At the r2SCAN+D3(BJ)-ATM level, CsKAg2ZrS4 [P2] shows an average volume per atom of 27.7 Å³/atom.
According to HSE06, hexagonal Ca₂AuCuP₂ [No. 187] has an average volume per atom of 19.8 Å³/atom.
According to PBEsol, tetragonal Hf₂TaRu [No. 123] has an average volume per atom of 18.0 Å³/atom.
At the PBEsol+D3(BJ) level, Zn4SSe2Te [R3m] shows an average volume per atom of 22.8 Å³/atom.
At the PBEsol level, zinc blende ZnSe (-3% strain applied along the [001] axis) shows an average volume per atom of 22.2 Å³/atom. When unstrained ZnSe (F-43m) is measured, the volume is 22.76 Å³/atom (diffraction).
At the r2SCAN level, orthorhombic NbCu₅ [No. 65] shows an average volume per atom of 12.7 Å³/atom.
At the rVV10 level, Pt5S3Se5Te2 [P3m1] (at 8 GPa) shows an average volume per atom of 19.5 Å³/atom.
At the PET-MAD-S 1.6 (machine-learned potential) level, AlB2-type TaB2 [P6/mmm] shows an average volume per atom of 9.1 Å³/atom. Experimentally, it has a volume of 8.81 Å³/atom (diffraction).
At the SG4 level, rhombohedral CsBrF₆ [No. 166] shows an average volume per atom of 20.3 Å³/atom. When CsBrF6 (R-3) is measured, the volume is 17.48 Å³/atom (diffraction).
At the SCAN level, orthorhombic Sn₃SiGe₄ [No. 38] shows an average volume per atom of 26.9 Å³/atom.
According to r2SCAN, hexagonal Ti₂Sn [No. 194] has an average volume per atom of 18.1 Å³/atom. In experiments on it, the volume is 17.81 Å³/atom (diffraction).
At the vdW-DF2 level, monoclinic Sb₂Te₃ [No. 12] shows an average volume per atom of 38.7 Å³/atom. Experiment gives Sb2Te3 (R-3m) a volume of 31.97 Å³/atom (302 K, diffraction).